crystal & space group & system & experiment & functional & remark & result \\
\hline
ceria (CeO2) & - & Ni interstitial (Ni_i) & - & r2SCAN with HSE06 band edges & a lower state may be missing; such peaks were too low in GaN & emission maximum assuming radiative hole capture by a center of charge +1 1.08 eV \\
aqueous reaction Si(NH2)2(OH)-NHSiH3 + OH⁻ (Si–N scission, SiN_x cluster model) & - & microsolvated by 2 extra waters, 1 mol/L etchant, associative route, not the most favorable path found & - & ωB97M-V/C-PCM//B3LYP-D4 & this method missed its lab check; ωB97M-V's Si-N barriers are far below those from measured etch rates & Gibbs free energy barrier at 25 °C (largest rise from the reactants or any preceding minimum) 60.6 kJ mol⁻¹ \\
α-cristobalite SiO2(101) at a hydroxyl coverage of 4.9 nm⁻² (one OH per silanol Si) & - & reaction O-H* + WCl6 → O-WCl5* + HCl (first ligand exchange), 1.63 nm² supercell & - & transition-state theory on r2SCAN+rVV10 & this method missed its lab check on barriers; a lower path may exist & log10 of the rate constant (s⁻¹) for reaction from the adsorbed state at 300 °C 4.4; log10 of the rate constant (s⁻¹) for reaction from the adsorbed state at 400 °C 5.5 \\
single Cu adatom on the Al(111) surface alloy with 25 at.% Pd in the outermost layer & - & - & - & r2SCAN+rVV10 & the adatom is metastable, as it's lower once it enters or rearranges the surface; the adatom is partly embedded, or the surface buckles under it; probably depends on the cell's size; the added element's arrangement is assumed & shortest distance to an Al atom at the most stable adsorption site 2.33 angstrom; height above the topmost atom of the clean surface at the most stable adsorption site 0.71 angstrom; absolute Hirshfeld spin moment of the adatom at its most stable site 0.00 μB \\
rutile TiO2 & P4_2/mnm & Al-vacancy pair (Al_Ti–V_O), defect charge of +1 & - & DFT-r2SCAN & - & mean Bader charge on 4 O atoms at 2.0 Å from the defect centre -1.31 e; Bader charge of one O atom 2.9 Å from the defect center -1.30 e; mean Bader charge on 2 Ti atoms at 3.0 Å from the defect centre 2.35 e; mean Bader charge on 2 Ti atoms at 3.1 Å from the defect centre 2.27 e; Bader charge of one O atom 3.2 Å from the defect center -1.17 e; mean Bader charge on 4 O atoms at 3.4 Å from the defect centre -1.18 e \\
the reaction SiH3Cl* → SiH3* + Cl* on Si-terminated tetragonal MoSi2(112) precovered with 3.6 (Cp) per nm² & - & 1.65 nm² cell & - & harmonic transition-state theory on optB88-vdW//rev-vdW-DF2 & the same calculation in rev-vdW-DF2 missed its lab check on clean surfaces' barriers; the layer rearranges into a higher form than its reference, and a lower one may exist; the barrier may be too high, as the path starts above the reactants' lowest state; the search may have missed a lower arrangement of the layer & log10 of the backward rate constant in site⁻¹ s⁻¹ at 300 °C and unit coverages -0.2 \\
amorphous In-Ga-Zn oxide (In:Ga:Zn = 2:1:3) & - & O atom (bonded to 1 Ga and 3 Zn at 1.90 to 2.02 Å), defect-free, quenched sample 5 & - & HSE06 on r2SCAN geometries & such values missed their lab check; a learned potential made the glass; the sign means little, as η is near 1 & C_Q (e²qQ/h) of ¹⁷O -2.13 MHz \\
the reaction 2 WOCl4(g) + 6 HI(g) → W(s) + WO2Cl2(g) + 3 I2(g) + 6 HCl(g) & - & - & - & r2SCAN+rVV10//rev-vdW-DF2 & this method missed its lab check, putting depositions too far uphill & ZPE-uncorrected reaction energy (electronic energies only) 2.15 eV; ΔG_rxn (200 °C, each gas at 1 bar) 1.00 eV; ΔG_rxn (300 °C, each gas at 1 bar) 0.74 eV; ΔG_rxn (400 °C, each gas at 1 bar) 0.49 eV \\
an O vacancy with added H near the interface of amorphous HfO2 on amorphous SiO2 & - & 2.0 Å into the amorphous HfO2 from interface 1 & - & DFT-r2SCAN & one site in one model; the defect moves or rebonds away from this site; a lower structure may be missing; the passivant doesn't stay bonded at the defect; a nearby site is lower; a lower state of another sort isn't counted; not checked against measurements & binding energy Eb referenced to an isolated H atom, positive for a bound state, with the defect charge unchanged at +2 0.50 eV \\
amorphous In-Ga oxide (In:Ga = 1:1) & - & In atom (bonded to 6 O; 3.71 Å from the defect) at interstitial H (charge -1; as H on metal; nearest metals Ga at 1.6 Å, In at 2.0 Å, Ga at 2.7 Å, In at 2.7 Å and Ga at 3.3 Å) & - & LAK on r2SCAN geometries & such values missed their lab check, which had only other elements; a learned potential made the glass; usually not the lowest form at this charge & ¹¹⁵In C_Q -422 MHz \\
InP & F-43m & screw-oriented perfect dislocation, Burgers vector 1/2⟨110⟩, line along ⟨110⟩, core structure: shuffle set, in the middle of a six-membered ring, dipole array with cores 20 Å apart & - & dielectric-dependent r2SCAN hybrid on r2SCAN geometries & the same calculation in HSE06 missed its lab check & energy of the highest occupied state above the bulk valence band maximum, for a bulk band gap of 1.5 eV 0.16 eV; LUMO energy above the bulk valence-band edge, with a bulk bandgap of 1.5 eV 1.28 eV \\
monoclinic ZrO2 & - & Cl-Si pair (Cl_O–Si_Zr), charge 0, spin 1/2, on the O site with 3 Zr at a mean 2.09 Å, about C1 symmetry, nucleus: Zr with 7 O at 2.07 to 2.27 Å, 3.18 Å from the atom with the most spin & - & DD-PBE0 on HSE06 geometries & hardly checked against measurements for such a metal; this charge is never the stable one; the orbital term is left out, and may be large; the isotropic part lacks core polarization & ⁹¹Zr anisotropic hyperfine coupling constant b (A∥ = a + 2b) -7.26 MHz \\
TaN & P-6m2 & Bi migration by the vacancy mechanism, on Ta's site, paired with a vacancy of Ta & - & DFT-r2SCAN & a structure wasn't relaxed in its final electronic state & QTAIM (Bader) net atomic charge of Bi at the saddle point 0.99 e; μ(Bi) at the transition state 0.01 μB; relaxation volume ΔV_rel at the transition state 7.6 Å3; shortest Bi-N interatomic distance at the saddle point 2.30 angstrom; shortest Bi-Ta interatomic distance at the saddle point 2.82 angstrom \\
TiSi2 & Cmcm & C49, cell setting with a shortest and b longest (a < c < b) & TiSi2 (Cmcm): a = 3.55, b = 13.49, c = 3.55 Å (film, X-ray diffraction, on the paper's own axes) & DFT-PBEsol & - & lattice parameter a 3.516 angstrom; lattice parameter b 13.351 angstrom; c-axis lattice parameter 3.559 angstrom \\
adsorbed MoOCl on Si-terminated Mo3Si(110) carrying 11.8 pre-adsorbed O per nm² & - & surface cell area 1.35 nm² & - & rev-vdW-DF2 & the surface itself rearranges; the layer rearranges into a higher form than its reference, and a lower one may exist; the layer has a lower arrangement that the search missed & shortest Mo-Si distance (adsorbate Mo, surface Si) 2.37 angstrom; shortest Mo-Mo bond length at the adsorbate/surface interface 2.90 angstrom; shortest O-Si distance (adsorbate O, surface Si) 1.66 angstrom; Mo–Cl bond length in the adsorbate 2.25 angstrom; Mo–O bond length in the adsorbate 1.91 angstrom \\
rearranged form of amorphous Si3N4 with F and NH & - & one impact of a neutral 25 eV Cl atom, incident along the normal, on a line that passes 1.77 Å from H 0.7 Å above the top and 1.30 Å from N at the top, slab at 0 K & - & PBEsol on r2SCAN geometries & not checked against measurements; a longer run might end differently; one trajectory, not a mean; a learned potential made the glass & long-term energy change, relaxed Cl-bearing slab and sputtered species at rest, relative to the intact slab plus the free Cl projectile -1.00 eV \\
Ru hopping along the Cu/TiN coincidence interface (Cu(111) ∥ TiN(111), Ti-terminated) & - & coincidence-site match of 4:3 surface cells, θ = 30°, TiN strain -2.4%, -2.4% & - & RPBE & the same calculation in r2SCAN missed its lab check; an idealized interface; may depend on the cell's width & activation energy in the easiest direction minus the bulk value -0.61 eV; activation energy in the easiest direction minus the bulk value, plus the segregation energy -1.52 eV \\
BN & - & lattice N atom given an initial recoil energy, hexagonal BN structure, atom with 3 B neighbours, 192 atoms at 0 K, lattice from r2SCAN+rVV10, recoil direction [1 -0.27 -0.73 -0.74] (64° from a bond), passing 0.7 Å from the B atom 4.0 Å along the path, one run with a 29.7 eV recoil & - & DFT-r2SCAN & not checked against measurements & trajectory's peak potential energy above that of the defect-free crystal 22.62 eV \\
near-interface interstitial H atom in the HfO2-on-GaN(0001) stack & - & 1.2 Å into the GaN from interface 1, the Ga face, (0001), of GaN against HfO2, bonded to 1 N at charge +1, bonded to 1 Ga + 1 Hf at charge -1 & - & HISS & one site in one model; a metastable level in HSE06; includes a wider rearrangement of the stack; the H stays a proton, with its electrons on the stack's own atoms; the same calculation in HSE06 missed its lab check & trap energy ET − EV for the +1/0 transition, with respect to the GaN valence band 3.12 eV \\
substitutional Y_Hf in the TiN(001)-electrode/a-HfO2/TiN(001)-electrode stack & - & site coordinated to 1 N and 5 O, 2.4 Å from the electrode's surface plane at interface 1, 8.6×10¹³ cm⁻² & - & DFT-PBEsol & one site in one model & electrons donated by the defect to the electrode (Bader) -0.29; Q_Bader(Y) 2.11 e \\
Os & P6_3/mmc & Ca diffusion via vacancies, on the Os sublattice, in a pair with one Os vacancy & - & optB86b-vdW on r2SCAN geometries & not checked against measurements & migration energy in the (001) plane 2.94 eV; upper bound on the 3D migration barrier 3.08 eV; maximum saddle-point energy of the dopant-moving jumps, with the lowest dopant–vacancy pair as zero 0.63 eV; vacancy–solute binding energy, positive for attraction 0.80 eV \\
monoclinic HfO2 & P2_1/c & C-Ta pair (C_O–Ta_Hf), charge -2, spin 1/2, on the O site with 4 Hf at a mean 2.20 Å, about C1 symmetry, nucleus: Hf with 7 O at 2.05 to 2.26 Å, 3.43 Å from the atom with the most spin & - & PBEsol on HSE06 geometries & - & net spin within the atom's Voronoi cell 0.018 electrons \\
Cu & Fm-3m & randomly distributed Mg_Cu substitutional defects, 25.0 defects per 100 lattice sites & - & LDA on PBEsol geometries & the lattice partly rebuilt itself on relaxing; a cell changed shape, which a film might not allow & density of states at the Fermi level 0.32 states/(eV atom) \\
cassiterite (SnO2) & - & C substitutional on O (C_O), μ_tot(q = +5) = 1 μB, μ_tot(q = +4) = 0 μB, q = +5 in a metastable atomic configuration & - & DD-r2SCAN & it has rearranged away from the named sites; one charge is never the lowest (negative U); the same atoms are lower as another defect; an unsure charge correction & total mass-weighted distortion ΔQ (+5/+4) 4.61 amu^½ Å; max. atomic displacement, +5/+4 0.36 angstrom \\
A-type La2O3 & - & N-Sr pair (N_O–Sr_La), charge +3, at a 4-fold site of O, C1 but nearly Cs symmetry, local vibrational mode: the 2nd highest of 3, an asymmetric O-N-O stretch & - & HSE06 at r2SCAN's lattice & its lab check passed, but had no case like this & harm. freq. 1004 cm⁻¹ \\
gaseous GaH2(PH3) & - & name: dihydrido(phosphine)gallium & - & binary-encounter-Bethe (BEB) theory on G0W0 levels//ωB97X-D3(BJ) & not checked against measurements & 50 eV total electron ionisation (EI) cross-section 9.58 Å²; 70 eV total electron ionisation (EI) cross-section 9.64 Å²; 100 eV total electron ionisation (EI) cross-section 9.04 Å²; 200 eV total electron ionisation (EI) cross-section 6.96 Å²; 500 eV total electron ionisation (EI) cross-section 4.15 Å²; 1000 eV total electron ionisation (EI) cross-section 2.58 Å² \\
reaction AlH(CH3)2* → AlH(CH3)* + CH3* on Al/Sc-terminated Al3Sc(111) precovered with 2.5 (MeCp) per nm² & - & surface cell area 2.03 nm² & - & rev-vdW-DF2 & this method missed its lab check on clean surfaces' barriers; the surface itself rearranges; may include a further rebuilding of the surface & reverse activation barrier from the separately adsorbed products 0.68 eV; transition-state energy relative to the gas-phase reactant -0.67 eV \\
a-Al2O3/a-In3GaZn2O8 stack & - & O atom (bonded to 1 Ga at 1.91 Å, 1 Zn at 1.94 Å and 1 In at 2.24 Å; 3.0 Å from the defect's centre; 2.6 Å into the amorphous In3GaZn2O8 from the interface) at an O vacancy with added N (charge +1; 0.1 Å into the amorphous In3GaZn2O8 from the interface) in a stack & - & r2SCAN ΔSCF on HSE06 geometries & atoms' shifts narrowly missed their lab check; one small model of the interface & O 1s BE shift vs. the same atom without the defect 0.23 eV \\
the transition state in the aqueous cleavage of the Ge-Si bond of Ge(SiH3)3-SiH3 (a cluster model of SiGe) by water (helped by H3PO4) & - & 3 further explicit waters, etchant at 1 mol/L, direct path with no adduct; at this point: Ge-O forms, Ge-Si breaks and H transfer & - & B3LYP-D4/C-PCM & - & internuclear distance of the scissile Ge–Si bond to the leaving group 2.666 angstrom; imaginary frequency magnitude 1182 cm⁻¹; Ge-O distance (forming bond) 2.953 angstrom; ∠(forming bond, bond to LG) 154 deg \\
a Ga vacancy near the interface of pseudomorphic Al0.25Ga0.75N on GaN(0001) & - & 1.6 Å into the GaN from interface 2, the N face, (000-1), of GaN against Al0.25Ga0.75N, at a site bonded to 4 N & - & DFT-HSE06 & one site in one model; the defect moves or rebonds away from this site & total spin moment in charge state +3 0.00 μB; shortest N-N distance across the vacancy in charge state +3 1.26 angstrom \\
Si & - & Se-Sn pair (Se_Si–Sn_Si), charge +1, spin 1/2, about C3v symmetry, nucleus: Si with 4 Si at 2.35 to 2.36 Å, 3.7 Å from the atom with the most spin, mean of 6 alike & - & DFT-HSE06 & probably depends on the cell's size; the isotropic part lacks core polarization & smallest-magnitude principal value of the ²⁹Si hyperfine tensor -12.4 MHz; ²⁹Si hyperfine parameter A2 (principal values ordered by magnitude) -13.3 MHz; largest-magnitude principal value of the ²⁹Si hyperfine tensor -15.2 MHz \\
F at the N site near the Si3N4-on-GaN polar-face interfaces & - & interface 1 (Si3N4 on Ga-polar GaN(0001)), 1.2 Å into the GaN & - & TASK & one site in one model; shallow levels aren't counted & equilibrium charge state with EF = E_VBM of GaN 2 e; stable charge state for the Fermi level at the GaN conduction band minimum 0.00 e \\